| Crystal | Symmetry | System | Theory | Remark | Result | experiment |
|---|---|---|---|---|---|---|
| rock salt YBi | - | - | RPBE | - | average DOS within approximately ±0.2 eV of the Fermi level 0.147 states/eV per atom | - |
| Ga3Al2Sb5 | Imm2 | (100) surface, 6.5 Å film | hybrid DFT (HSE06) | - | EA 4.5 eV | - |
| ordered Ta0.5Nb0.5W | P2/m | - | DFT (r2SCAN) | - | average DOS within approximately ±0.4 eV of the Fermi level 0.705 states/eV per atom | - |
| Nb4V2C3 | C2/m | (110) facet, 6.0 Å film | DFT (r2SCAN) | doubtful: it includes the strain energy of another functional's geometry | γ_surf 3.2 J/m2 | - |
| TiGeSi | F222 | (110) facet, 8.5 Å film | DFT (PBE) | - | average DOS within approximately ±0.2 eV of the Fermi level 0.576 states/eV per atom | - |
| CuInSe2 | Pmn21 | (100) surface, 4.1 Å film | hybrid DFT (HSE06) | - | ionization potential (IP) 5.6 eV | CuInSe2 (I-42d): ionisation energy = 5.65 eV (single crystal, (011) face, photoelectron spectroscopy) |
| TiVSi4 | F222 | - | DFT-LDA | - | average DOS within approximately ±0.2 eV of the Fermi level 0.336 states/eV per atom | - |
| marcasite-type RuP2 | - | Mn-on-Ru substitution, 1 in 8 | DFT (PBE) | - | unit-cell parameter a 5.136 angstrom; unit cell dimension b 5.917 angstrom; lattice constant c 2.873 angstrom; doped-site bond distance d_avg, averaged over the 6 nearest neighbours 2.328 angstrom; change in average atomic volume -1.070 % | - |
| CsKPtCl3Br3 | R3m | (11-20) surface, 11.2 Å film | HSEsol | - | EA 4.7 eV | - |
| Co3Cu | Pm-3m | (111) facet, 6.1 Å film | MACE-MPA-0 (machine-learned potential) | - | γ_surf 1.9 J/m2 | - |
| ordered In0.6Al0.2Ga0.2P0.6As0.4 | Cm | - | PET-MAD-S 1.6 (machine-learned potential) | - | aggregate compressional wave velocity V_P 4.885 km s⁻¹; shear sound speed (polycrystalline) 2.721 km s⁻¹; θ_D from elastic constants 310.6 K | - |
| TiTa2NbC4 | P2/m | Hf-on-Ta substitution (site 2 of 2), 25% Hf | DFT (PBEsol) | - | average DOS within approximately ±0.4 eV of the Fermi level 0.320 states/eV per atom | - |
| rutile HfO2 | P42/mnm | (100) surface, 7.3 Å film | DFT (PBEsol) | doubtful: it includes the strain energy of another functional's geometry | γ_surf 1.4 J/m2 | - |
| Mn3Ir | P6_3/mmc | (0001) facet, 7.9 Å film | DFT-LDA | doubtful | mean nearest-neighbour (NN) spacing 2.331 angstrom; slab thickness d between the centres of the outermost atoms 5.931 angstrom; min. internuclear distance 2.287 angstrom | - |
| ε-In2S3 | - | (0001) facet, 8.8 Å film | RPBE | doubtful: it includes the strain energy of another functional's geometry | γ_surf -0.1 J/m2 | - |
| NbP | I4_1md | (100) facet, 10.0 Å film | optB88-vdW | - | vacuum work function 5.0 eV | - |
| ordered W0.5Mo0.5N | Pmm2 | - | DFT (PBEsol) | - | unit-cell parameter a 2.844 angstrom; unit cell dimension b 2.849 angstrom; lattice constant c 9.858 angstrom | - |
| wurtzite ZnO | P63mc | (10-10) surface, 11.2 Å film | HSE06@PBE | - | ionization potential (IP) 7.3 eV | ionisation energy = 7.82 eV ((10-10) face) |
| Mn2FeGe | Ama2 | (100) facet, 8.3 Å film | DFT (PBE) | - | γ_surf 1.8 J/m2 | - |
| nickeline (NiAs) | P63/mmc | neutral Ni-on-As antisite, 32-atom cell, As-rich | DFT (PBE) | doubtful: it includes the strain energy of another functional's geometry | defect formation energy 1.4 eV | - |
| In2GaSe4 | P3m1 | nanosheet, 2 layers | PBE+D3(BJ) | - | average DOS within approximately ±0.2 eV of the Fermi level 0.445 states/eV per atom | - |
| ordered Sc0.25Ga0.5Al0.25N | P-42m | - | DFT (PBEsol) | - | unit-cell parameter a 4.579 angstrom; lattice constant c 4.516 angstrom; density 4.690 g/cm3; mean nearest-neighbour (NN) spacing 1.942 angstrom; mean interatomic distance between aluminum and its 4 nearest neighbouring atoms 1.909 angstrom | - |
| Cd2Hg2ZnTe5 | R3m | - | PET-OMAD-S (machine-learned potential) | - | softest optical mode frequency at q = 0 (negative if unstable) 15.64 cm-1 | - |
| Mg2CdPbF8 | I4/mmm | - | DFT (PBEsol) | doubtful | m_e* 1.98 m_0 | - |
| SiC | P63/mmc | (11-20) surface, 8.6 Å film | DFT (r2SCAN) | - | vacuum work function 5.5 eV | SiC (phase not stated): work function = 3.5 eV (apparent (Richardson) work function, thermionic emission) |
| Mo2S3Se | Pmn21 | neutral S vacancy (site 2 of 3), 24-atom cell, from the pure elements | MACE-MPA-0+D3(BJ) (machine-learned potential) | - | defect formation energy 3.2 eV | - |
| Na6I5Cl | C2/m | - | DFT (PBEsol) | - | mean interatomic distance between chlorine and its 6 nearest neighbouring atoms 2.941 angstrom; mean interatomic distance between iodine and its 6 nearest neighbouring atoms 3.181 angstrom | - |
| ordered W0.5Mo0.5S1.25Te0.75 | Cm | - | DFT (PBE) | - | hole conductivity effective mass (directional harmonic mean) 1.137 m_0 | - |
| L12 Ag3In | Pm-3m | neutral In vacancy, 32-atom cell | DFT (PBEsol) | doubtful: the k-mesh, or the interpolation on it, may be too coarse | average DOS within approximately ±0.4 eV of the Fermi level 0.281 states/eV per atom | - |
| ordered InSe0.75S0.25 | Cm | nanosheet, 1 layer | HSE06@PBE | - | calculated electronic band gap 2.4 eV | - |
| ordered WSe1.5Te0.5 | C2/m | - | r2SCAN+D3(BJ) | doubtful | m_e* 0.55 m_0 | - |
| Ta2SiS2 | R-3m | sheet, 1 layer | DFT (PBE) | - | vacuum work function 5.1 eV | - |